Simulation summary

Q: What does PBEsol give for neutral antisite Ga on the P sublattice (site 1 of 5) in Ga₆P₅Sb (space group P3m1) (periodic cell with 48 atoms)?
A: The theoretical gap between filled and empty levels is 0.000 eV.

Task: estimate the r2SCAN+rVV10 result for a Cr dopant on a Sn site in ilmenite-type ZnSnO₃ (substitution level 1/8) (remark: doubtful).
Answer: theoretical widest gap near the Fermi level 0.926 eV
Experiment gives undoped ZnSnO3 (R-3) an optical gap of 3.7 eV (at an unstated temperature, by optical absorption).

Q: What does r2SCAN give for Sc₄PdNi₂Zn (space group R-3m)?
A: The density of states within about 0.2 eV of the Fermi level is 0.721 states/eV per atom.

Q: What does r2SCAN give for a (001) slab of LaPtGa₂ (slab thickness of about 9 Å, indexed in the ordered cell, Ga atoms nearest the surface replaced with Al)?
A: The density of states within about 0.2 eV of the Fermi level is 0.871 states/eV per atom.

Q: What does PBEsol+DMFT give for a Si dopant on a Sn site in Ti₂Sn (space group P6₃/mmc) (substitution level 1/12)?
A: The largest lasting moment of a d shell in the paramagnet is 0.232 μB and the largest instantaneous moment of a d shell is 1.694 μB.

Q: What does MACE-MPA-0 (machine-learned potential) give for SrCa₃Ag₃Pd (space group Pmm2)?
A: The volume is 26.0 Å³ per atom.

Task: estimate the HSE06 result for a W dopant on an Al site in YAP (YAlO₃) (substitution level 1/8).
Answer: theoretical widest gap near the Fermi level 3.372 eV, theoretical gap between filled and empty levels 2.801 eV and net spin moment of the cell 3 μB

Task: estimate the HISS result for a (001) slab of Y₅InTe₄ (film thickness ~9 Å, plane indexed on the ordered lattice).
Answer: theoretical band gap 0.00 eV

Q: What does optB88-vdW give for the (010) surface of LaCO (space group C2/m) (4.0 Å film)?
A: The theoretical smallest direct gap is 3.690 eV.

Task: estimate the PBEsol result for the (110) surface of Fr2Ni3Te4 (space group Fmmm) (11.4 Å film).
Answer: surface energy 0.56 J/m²

Task: estimate the HSE06+D3 result for a sheet of InAlS2Se (space group Cmc21) (1 layer).
Answer: electron affinity 4.25 eV

Q: What does r2SCAN give for a neutral N vacancy defect (site 2 of 2) in Zr₄N₃ (space group C2/m) (periodic cell with 42 atoms)?
A: The mean outward shift of the defect site's first shell of neighbours is 0.044 Å and the largest shift of a host atom is 0.083 Å.